First-principles data

| compound | space group | system | functional | result | observed |
|---|---|---|---|---|---|
| SrPb3 | #221 | - | PET-OMAD-S (machine-learned potential) | mean atomic volume 30.2 A^3/atom | SrPb3 (P4/mmm): volume 30.84 Å³/atom (diffraction) |
| Ga3AlN4 | P3m1 | +3% biaxial strain in the (0001) plane, other dimensions held | DFT (PBEsol) | E_strain 28.17 meV atom⁻¹; average in-plane normal stress (+ tensile, − compressive) 12.63 GPa | - |
| MnPt5Ni6 | #123 | +2% biaxial strain in the (001) plane | r2SCAN meta-GGA | unit-cell parameter a 2.771 Å; unit cell dimension c 20.46 Å; calculated density 14.61 g/cm³; average distance from each atom to its closest neighbor 2.582 Å; d_min(Pt–first shell) 2.599 Å; longest Pt–neighbour distance in the first coordination sphere 2.771 Å | - |
| NbMo2N3 | P-6m2 | -1% biaxial strain in the (10-10) plane | PET-OMat-S (machine-learned potential) | mean atomic volume 10.3 A^3/atom | - |
| lanthanum gadolinium oxide | #156 | - | DFT (PBE) | E_f -3.44 eV/atom | - |
| Al4Te2SeS | #156 | +1.5% biaxial strain in the (0001) plane | PBE+D3(BJ) | ε_⊥ (normal to the (0001) plane) -0.896 % | - |
| Ni2AuAgF7 | #74 | - | r2SCAN meta-GGA | largest local magnetic moment (spin contribution) 1.850 Bohr magnetons | - |
| VSnSe4 | #156 | -3% biaxial strain in the (0001) plane | DFT (PBE) | N(E) within ~0.2 eV of E_F 0.352 states/eV per atom; spin polarization around the Fermi energy 65.17 %; largest local magnetic moment (spin contribution) 1.540 Bohr magnetons | - |
| Cs2CuInCl6 | #225 | - | DFT (PBEsol) | mean atomic volume 25.8 A^3/atom | - |
| TaSnSe3Te | #156 | - | rVV10 | N(E) within ~0.2 eV of E_F 0.728 states/eV per atom | - |
| indium(II) telluride | #194 | - | PET-OMAD-S+D3(BJ) (machine-learned potential) | mean atomic volume 32.9 A^3/atom | InTe (Fm-3m): volume 29.22 Å³/atom (diffraction) |
| ZrNb4CrN6 | #156 | - | PET-OMat-S (machine-learned potential) | mean atomic volume 10.8 A^3/atom | - |